According to DD-r²SCANH, the Sn_Sb defect in rhombohedral Fr3K2AgSb2 (francium potassium silver antimonide) [#166] (1 in 8) (remark: doubtful) has a theoretical widest band gap in the vicinity of the Fermi level of 0.745 eV and a theoretical energy gap between occupied and unoccupied states of 0.745 eV.
At the PBEsol level, the S_Se defect in orthorhombic nickel(II) selenate [#63] (1 in 6) shows a theoretical widest band gap in the vicinity of the Fermi level of 0.358 eV and a theoretical energy gap between occupied and unoccupied states of 0.358 eV.
According to HSE06, the neutral V_Mn defect in spinel manganese(IV) oxide (24-atom cell) (remark: not the ground state) has a theoretical widest band gap in the vicinity of the Fermi level of 1.240 eV, a theoretical energy gap between occupied and unoccupied states of 0.469 eV, a total magnetic moment per cell of 17 μ_B and a maximum spin magnetic moment on a single atom of 2.859 μ_B. As measured, undoped MnO2 (β) has a band gap of 0.26 eV (thermal gap from intrinsic conduction, intrinsic conductivity vs temperature).
At the HSE06 level, the B_Ge defect in chalcopyrite zinc germanium diarsenide (1 in 8) shows a theoretical widest band gap in the vicinity of the Fermi level of 1.230 eV and a theoretical energy gap between occupied and unoccupied states of 0.000 eV. As measured, undoped ZnGeAs2 (I-42d) has a band gap of 1.15 eV.